1. wurtzite manganese(II) sulfide, +−+− spin arrangement: r²SCAN largest atomic spin magnetic moment 4.235 μ_B, energy relative to the ferromagnetically initialized state -113.6 meV per Mn atom; vs expt.: MnS (wurtzite, P63mc): ordered moment 5 μB (for Mn)
2. iron(III) oxybromide in P2/c, No. 13: B1WC largest atomic spin magnetic moment 3.983 μ_B
3. MgAg$_{2}$MnO$_{4}$ in P2/m, No. 10, ε$_{biax}$ = -2.25% in the (001) plane, all other strains zero: PBEsol largest atomic spin magnetic moment 2.483 μ_B, E$_{strained}$ − E$_{unstrained}$ 11.43 meV atom⁻¹, average in-plane normal stress (+ tensile, − compressive) -7.385 GPa
4. C$_{4}$H$_{12}$F$_{2}$CuN$_{20}$ in P4nc, No. 104: r2SCAN+D3(BJ)-ATM largest atomic spin magnetic moment 0.708 μ_B
5. K$_{3}$MnCl$_{5}$ in I4/mcm, No. 140, ferromagnetic configuration: HSE06 largest atomic spin magnetic moment 4.441 μ_B
6. Na$_{3}$SbCo$_{2}$O$_{6}$ in C2/m, No. 12, FM configuration: r²SCAN largest atomic spin magnetic moment 2.648 μ_B; vs expt.: Na3SbCo2O6 (C2/m): ordered moment 1.79 μB (for Co, 1.5 K, neutron powder diffraction)
7. Au$_{2}$CoGeS$_{4}$ in Pmn2$_{1}$, No. 31: HSE06 (remark: not the ground state) largest atomic spin magnetic moment 2.525 μ_B
8. Cs$_{2}$FeH$_{4}$ in I4/mmm, No. 139: PBEsol+SOC largest atomic spin magnetic moment 2.022 μ_B, largest magnitude of the atomic orbital moment μ$_{L}$ 0.187 μ_B
9. rhombohedral MnH12TeO9 in R3, at 3 GPa: r²SCAN largest atomic spin magnetic moment 4.587 μ_B
10. VZrS2Se2 in P-3m1, at 2 GPa: rev-vdW-DF2 largest atomic spin magnetic moment 1.014 μ_B
11. pyrochlore Lu$_{2}$V$_{2}$O$_{7}$, (001)-layered antiferromagnetic order: r2SCAN-L largest atomic spin magnetic moment 0.922 μ_B, energy relative to the ferromagnetically initialized configuration 14.59 meV per V atom; vs expt.: Lu2V2O7 (Fd-3m): ordered moment 0.97 μB (powder, for V, 5 K, SQUID saturation moment per V)
12. RbMnVF$_{6}$ in P312, No. 149, in the unit cell of KMnVF$_{6}$: PBEsol largest atomic spin magnetic moment 4.412 μ_B